## ZrTiC2 (R-3m)
r2SCAN results
mean atomic volume: 12 Å³/atom

## Zr2CS2 (P-3m1, #164)
r2SCAN+rVV10 results
mean atomic volume: 18 Å³/atom

## TiMoRe2 (R3m)
r2SCAN results
mean atomic volume: 15 Å³/atom

## Ba3InP3 (Pnma, #62)
r2SCAN results
mean atomic volume: 32 Å³/atom

## AlB2-type MnB2 (P6/mmm, #191)
r2SCAN results
mean atomic volume: 8 Å³/atom
expt.: volume = 7.93 Å³/atom (diffraction)

## BeSiS3 (C2221, #20)
rev-vdW-DF2 results
mean atomic volume: 18 Å³/atom

## SmNiO3 (R-3c)
r2SCAN results
mean atomic volume: 11 Å³/atom
expt.: SmNiO3 (Pnma): volume = 10.96 Å³/atom (diffraction)

## BaSrMg2Zn2P4 (P21/m, #11)
r2SCAN+rVV10 results
mean atomic volume: 22 Å³/atom

## MgAgAs (F-43m, #216)
PBEsol results
mean atomic volume: 20 Å³/atom
expt.: volume = 20.25 Å³/atom (diffraction)

## Sr2Bi2ZnTi3O12 (R3, #146)
r2SCAN results
mean atomic volume: 12 Å³/atom

## LiVMoO6 (R3, #146)
r2SCAN+rVV10 results
mean atomic volume: 11 Å³/atom

## Ca2Ta2O7 (Fd-3m)
HSE06 results
mean atomic volume: 13 Å³/atom
expt.: volume = 12.67 Å³/atom (diffraction)

## Pd6Te (R-3m, #166)
r2SCAN results
mean atomic volume: 16 Å³/atom

## LiMg6AlO8 (Fm-3m, #225)
r2SCAN+rVV10 results
mean atomic volume: 9 Å³/atom

## LaSbSiO6 (P21/c, #14)
HSE06 results
mean atomic volume: 14 Å³/atom

## Ba2SiS4 (Pnma)
r2SCAN+rVV10 results
mean atomic volume: 26 Å³/atom

## Ga3AsP3H3 (P63mc, #186), spin polarization neglected
HSEsol results
mean atomic volume: 17 Å³/atom

## AlSiO2N (Cc, #9)
r2SCAN results
mean atomic volume: 13 Å³/atom

## SrZn2Sb2 (P-3m1)
r2SCAN results
mean atomic volume: 27 Å³/atom
expt.: volume = 27.06 Å³/atom (diffraction)

## Na3SbTe3 (R3c, #161)
r2SCAN+rVV10 results
mean atomic volume: 31 Å³/atom

## BeAsP (Pna21, #33)
HSE06 results
mean atomic volume: 18 Å³/atom

## ThTeSe2 (Cmcm, #63)
vdW-DF-cx results
mean atomic volume: 26 Å³/atom

## MgIn3SnP5 (P21, #4)
r2SCAN+rVV10 results
mean atomic volume: 25 Å³/atom

## Ta6O (P-1, #2)
r2SCAN results
mean atomic volume: 16 Å³/atom